DFT results

According to PBEsol, LiBiS₂ (P4/mmm, tetragonal) ((001) plane strained biaxially by +2.25%) has a calculated band gap of 0.00 eV.

According to PBE, a sheet of ZrSSe has a calculated band gap of 0.59 eV.

According to PBE, TaTi3Si2Ge2 (Pmmm) (+1.5% uniaxial strain along [010]) has a calculated band gap of 0.00 eV.

According to BLYP, Ru₃RhCo₂Al₆ (Cmmm, orthorhombic) ((001) plane strained biaxially by +1.6%) has a calculated band gap of 0.00 eV.

According to GW (G0W0 from PBE), SZO (P4mm, tetragonal) (under 3 GPa) has a calculated band gap of 4.99 eV.

At the PBE level, ScNbH₂ (Pmmm, orthorhombic) ((100) plane strained biaxially by +1.2%) shows a calculated band gap of 0.00 eV.

According to PBEsol, ZrTi3Ge4Si4 (C2) (+1% uniaxial strain along [001]) has a calculated band gap of 0.00 eV.

According to PBEsol, BaLa₂ZrO₆ (P2₁/c, monoclinic) (ε_[010] = -1%, uniaxial) has a calculated band gap of 2.34 eV.

According to r2SCAN, Ga₃AlN₂P₂ (P3m1, trigonal) has a calculated band gap of 0.00 eV.

According to HSE06@PBE, defect chalcopyrite zinc gallium selenide ((001) plane strained biaxially by +1%) has a calculated band gap of 2.41 eV. Experiment gives unstrained ZnGa2Se4 (defect chalcopyrite, I-4) a band gap of 2.2 eV (298 K, approximate).

At the MS2 level, hexagonal yttria (P3̄m1, trigonal) ((112̄0) plane strained biaxially by +2%) shows a calculated band gap of 4.46 eV. Experiment gives unstrained Y2O3 (Ia-3) a band gap of 5.6 eV (approximate value).

According to PBEsol, delta-MoN (P63mc) (+1.5% biaxial strain in the (0001) plane, other dimensions held) has a calculated band gap of 0.00 eV. In experiments on unstrained MoN (P63mc), the band gap is 0 eV (a metal, no gap).

At the HSEsol level, ordered Zr₀.₈Hf₀.₂O₂ (R3̄m, rhombohedral) (under biaxial strain of +2% in the (0001) plane, other dimensions fixed) shows a calculated band gap of 4.88 eV.

According to HSE06, ScGaAl₂O₆ (R3, rhombohedral) has a calculated band gap of 6.50 eV.

At the PBEsol level, ordered Cd₀.₈Hg₀.₂S (P3m1, trigonal) (ε_[0001] = -1.6%, uniaxial) shows a calculated band gap of 0.52 eV.

According to LAK, indium(III) nitride (F4̄3m, cubic) (remark: doubtful: so small a gap may close between the k-points) has a calculated band gap of 0.07 eV. In the lab, it shows a band gap of 0.61 eV (zincblende, direct).